| formula | symmetry | system | theory | remark | result | measured |
|---|---|---|---|---|---|---|
| (001)-oriented rock-salt calcium selenide surface | - | 5.9 Å slab | HSE06@PBE | - | electron affinity 1.91 eV | CaSe (Fm-3m): electron affinity 2.32 eV (temperature dependence of conductivity and thermionic emission) |
| ordered Hf₀.₅Zr₀.₅Cl₄ | P2, #3 | - | PBE+D3(BJ) | doubtful | hole mass (harmonic mean over directions) 1.991 m_e | - |
| NiCoB | Fmmm, #69 | -2.4% biaxial strain in the (100) plane, {001} in the parent tetragonal cell | PBEsol | - | lattice constant a 4.244 Å; lattice constant b 6.768 Å; lattice constant c 6.819 Å | - |
| AgK₂SbCl₆ | Fm3̄m, #225 | - | PBE | - | electron effective mass 0.36 m_e | - |
| C54 titanium disilicide | Fddd, #70 | - | PBE | - | density of states within about 0.4 eV of the Fermi level 0.355 states/eV per atom | - |
| chalcopyrite SnBeAs₂ | - | v_As⁰, 32-atom supercell | RPBE | doubtful: the moment doesn't fit the electron count, so bands are partly filled on this k-mesh | net spin moment of the cell 0.782 μB; largest spin moment on one atom 0.101 μB | - |
| beta-bismuth monoiodide | - | Pb_Bi (5-fold site), 1 out of 12 | PBE+D3 | doubtful | net spin moment of the cell 0.499 μB; largest spin moment on one atom 0.271 μB | - |
| Ni₂PrB₂C | I4/mmm, #139 | - | PBEsol | - | density of states within about 0.2 eV of the Fermi level 1.668 states/eV per atom; spin polarisation near the Fermi level 72.44 %; largest spin moment on one atom 1.724 μB | - |